Simulation summary

Compound; Symmetry; System; expt.; Functional; Remark; Result
InLi3O2; Cmce, no. 64; -; -; LDA; -; ΔE_f -1.46 eV atom⁻¹
Sr2RuNbO6; C2/m; -1% uniaxial strain along [010]; -; PBEsol; -; calculated bandgap energy 0.00 eV
B3 AlSb; -; [110] axis strained uniaxially by -2.4%; unstrained AlSb (F-43m): static permittivity 12.04; r2SCAN; -; static ε_r 11.5
SrTeO3; P2_1/m, no. 11; -; SrTeO3 (phase not stated): density 4.82 g/cm³; PBEsol; doubtful; "ρ_calc 5.427 g/cm3; cell length c 6.827 Å"
beta-tin Si; -; -; "Si (Fd-3m): Young's modulus 169 GPa (along cantilever length); Si (diamond cubic, Fd-3m): shear modulus 63.7 GPa (300 K, square root of c44(c11-c12)/2 from single-crystal constants)"; PBE; -; "average DOS within approximately ±0.2 eV of the Fermi level 0.365 states/eV per atom; Fermi-surface average of v_F 12.55 10⁵ m/s; VRH shear modulus G 55.91 GPa; VRH-averaged elastic modulus E 143.1 GPa; E − E(R-3) 129.6 meV/atom"
KScAg4O4; I-4m2, no. 119; under 20 GPa; -; LDA; -; electron band mass 0.29 m₀
ZrSnS4; -; 2D sheet; -; r2SCAN; -; conduction band minimum below the vacuum level 6.32 eV
Sc2O2Se; I4/mmm; at 6 GPa; -; AM05; -; calculated bandgap energy 1.20 eV